DFT results

BaWF6 (Fm-3m) by SevenNet-l3i5 (machine-learned potential) → wavenumber of the lowest-lying optical phonon at the Brillouin zone centre (negative if imaginary) 23.36 cm-1
InSe (No. 12), (100) biaxial strain, ε = +1.5% by rVV10 (remark: doubtful: it relaxed to a cell whose proportions differ from the given one's by over 8%; without LO-TO splitting) → top zone-centre optical mode 201 cm-1 [experiment: unstrained InSe (gamma (layered), R3m): highest zone-centre phonon 227 cm⁻¹ (Raman)]
Mg₂Rh (No. 140) by r2SCAN → phonon-limited basal-plane resistivity at 300 K 5.351 micro-ohm cm, c-axis ρ_e-ph at 300 K 11.19 micro-ohm cm, electron-phonon mass enhancement parameter λ 0.203, electron mean free path at 300 K 19.24 nm
Ag₃Cu (No. 25) by LDA → D(E) averaged from about 0.2 eV below to about 0.2 eV above E_F 0.296 states/eV per atom, mean magnitude of the group velocity on the Fermi surface 11.39 10⁵ m/s, free-carrier plasma energy averaged over all directions 8.806 eV, direction-averaged ρλ 8.167 10⁻¹⁶ Ω m²
Sr2MgZn (P4mm) by r2SCAN → formation energy from the elements 0.0 eV per atom
Mo₂MnVPt₄ (No. 65) by PBEsol → incompressibility 271 GPa
YRu₂Ga₂C (No. 123) by r2SCAN → D_calc 8.039 g/cm3, average nearest-neighbour interatomic distance 2.282 Å, a 4.074 Å, c 5.508 Å, mean distance between the gallium site and the 5 closest atoms 2.529 Å
PdTeO₄ (No. 15) by r2SCAN → calculated smallest valence-to-conduction band gap at the same k-point 1.345 eV
tetragonal PdO (No. 131), +3% uniaxial deformation along [001], cell otherwise fixed by optB86b-vdW → strain-induced change in total energy 10.69 meV/atom, applied uniaxial stress (σ > 0 for tension) 9.284 GPa
BaO (P63mc) by LDA (remark: without LO-TO splitting) → top zone-centre optical mode 388 cm-1 [experiment: BaO (Fm-3m): highest zone-centre phonon 146 cm⁻¹ (infrared TO mode)]
Mg₃Cd₂HgS₆ (No. 156) by B3PW91 → calculated band gap E_g 2.4 eV
Zr₃PdAl₃Si₂ (No. 189) by optB86b-vdW → D(E) averaged from about 0.2 eV below to about 0.2 eV above E_F 0.682 states/eV per atom
Ag₃VS₂Se₂ (No. 35) by PBEsol → S-wave velocity of the polycrystalline material 1.538 km/s, Debye characteristic temperature from elastic data 172.7 K
Sn₂SiGe₅ (No. 8) by r2SCAN → formation energy from the elements 0.1 eV per atom
Sr₃CaMg₂Se₆ (No. 5) by AM05 → atomic volume 26 Å3/atom
SrPbCd₂O₂S₂ (No. 156) by rVV10 → formation energy from the elements -1.4 eV per atom
FeTaO4 (I-4m2), -2.4% biaxial strain in the (001) plane by PBEsol → ω_max(Γ) of the simulation cell 984.0 cm-1, strain-induced change in total energy 13.41 meV/atom, mean in-plane stress σ_∥ (positive = tensile) -7.298 GPa
EuAgSF (P4/nmm) by PBEsol → C13 54.18 GPa, C33 96.39 GPa, C44 27.79 GPa, largest local magnetic moment (spin contribution) 6.676 μ_B, VRH Poisson's ratio 0.317, speed of sound (longitudinal, polycrystalline) 3.946 km/s
BaBi₂S₂O₄ (No. 5) by PBEsol → formation energy from the elements -1.1 eV per atom
TiSeTe (No. 12) by HSE06 → D(E) averaged from about 0.2 eV below to about 0.2 eV above E_F 0.167 states/eV per atom
Ga₅As₄P (No. 44) by GFN1-xTB (tight binding) → atomic volume 24 Å3/atom
V₂In (No. 139) by PBEsol → wavenumber of the lowest-lying optical phonon at the Brillouin zone centre (negative if imaginary) 163.2 cm-1, phonon-limited basal-plane resistivity at 300 K 11.57 micro-ohm cm, c-axis ρ_e-ph at 300 K 77.96 micro-ohm cm, electron-phonon mass enhancement parameter λ 0.256, electron mean free path at 300 K 7.585 nm
CuCoS₂ (No. 11) by LDA → atomic volume 15 Å3/atom
Cs2Nb2TeSSe4 (P1) by HSE06 (remark: doubtful) → calculated smallest valence-to-conduction band gap at the same k-point 0.919 eV